Computed values

At the r²SCAN level, orthorhombic TbLuS₃ in Cmcm shows a cell volume per atom of 22.1 Å³/atom.

According to r²SCAN, trigonal Mn₂PI in P3̄m1 has a cell volume per atom of 23.0 Å³/atom.

In the lab, CaMnSn (P4/nmm) shows a volume of 25.16 Å³/atom (diffraction). According to GGA-PBE, tetragonal CaMnSn in P4/nmm has a cell volume per atom of 24.7 Å³/atom.

At the r²SCAN level, rhombohedral MnMo₂O₇ in R3̄ shows a cell volume per atom of 19.2 Å³/atom.

At the r²SCAN level, rhombohedral Tm₃ScS₆ in R3̄ shows a cell volume per atom of 24.1 Å³/atom.

According to r²SCAN, hexagonal VCrRh₆ in P6̄m2 has a cell volume per atom of 13.4 Å³/atom.

According to HSE, monoclinic Sr₂CaMgSn₂ in P2₁/m has a cell volume per atom of 32.5 Å³/atom.

In the lab, Li2CdSnSe4 (Pna21) shows a volume of 25.80 Å³/atom (293 K, diffraction). At the HSEsol level, orthorhombic Li₂CdSnSe₄ in Pmn2₁ shows a cell volume per atom of 25.5 Å³/atom.

According to r²SCAN, orthorhombic VCoB in Pnma has a cell volume per atom of 9.3 Å³/atom.

At the r²SCAN+U level, monoclinic K₂CoPdF₆ in P2₁/c shows a cell volume per atom of 14.3 Å³/atom.

In experiments on LaMn3Ni2 (P6/mmm), the volume is 17.10 Å³/atom (diffraction). At the r²SCAN level, hexagonal LaMn₃Ni₂ in P6/mmm shows a cell volume per atom of 16.5 Å³/atom.

When GeF2 (P212121) is measured, the volume is 16.73 Å³/atom (diffraction). According to r²SCAN+rVV10, cubic GeF₂ in P2₁3 has a cell volume per atom of 16.5 Å³/atom.